First-principles data

We ran r²SCAN+D3(BJ) on Zr2Sn2S7Se (P3m1) (at 1 GPa) and found that its volume is 22.6 Å³ per atom.

We ran PET-OMat-S (machine-learned potential) on Mg5ZnO6 (Cmmm) and found that its volume is 9.7 Å³ per atom.

We ran GFN1-xTB (tight binding) on SnGe (P63mc) and found that its volume is 28.3 Å³ per atom.

When CsCl-type RuSi (Pm-3m) is calculated with PET-OMat-S (machine-learned potential), the volume is 12.7 Å³ per atom.

When W4S5Se3 (Cm) (-0.5% uniaxial strain along [001]) is calculated with PET-MAD-S 1.6+D3(BJ) (machine-learned potential), the volume is 18.9 Å³ per atom.

When Mn2HgTe3 (I-4m2) (no spin) is calculated with DFT (PBEsol), the volume is 26.4 Å³ per atom.

When TiNbMoAl (F-43m) is calculated with DFT (PBE), the volume is 16.5 Å³ per atom.

We ran rVV10 on SnPtSe4 (P-3m1) and found that its volume is 24.2 Å³ per atom.

We ran RPBE on CaZn3O4 (Fmm2) (I-4 order) and found that its volume is 14.0 Å³ per atom.

We ran r2SCAN meta-GGA on Sr2ZrRuO6 (I4/m) (at 1.5 GPa) and found that its volume is 12.9 Å³ per atom.

When SrHfBi2Sb4 (P4/mmm) (at 4 GPa) is calculated with DFT (PBEsol), the volume is 25.7 Å³ per atom.

We ran DFT (PBE) on CsCl-type CoSi (Pm-3m) and found that its volume is 10.9 Å³ per atom.

We ran GFN1-xTB (tight binding) on hexagonal-diamond Ge (P63/mmc) and found that its volume is 24.3 Å³ per atom. In experiments on Ge (Fd-3m), the volume is 22.63 Å³/atom (298 K, diffraction).

When HfZrTi2O8 (C222) is calculated with DFT (PBEsol), the volume is 12.7 Å³ per atom.

We ran DFT (PBE) on Ni4AgCuSn2 (R-3m) (+1.5% uniaxial strain along [0001]) and found that its volume is 14.5 Å³ per atom.

We ran DFT (PBE) on HfSi2 (Fddd) and found that its volume is 16.2 Å³ per atom. As measured, HfSi2 (Cmcm) has a volume of 16.23 Å³/atom (diffraction).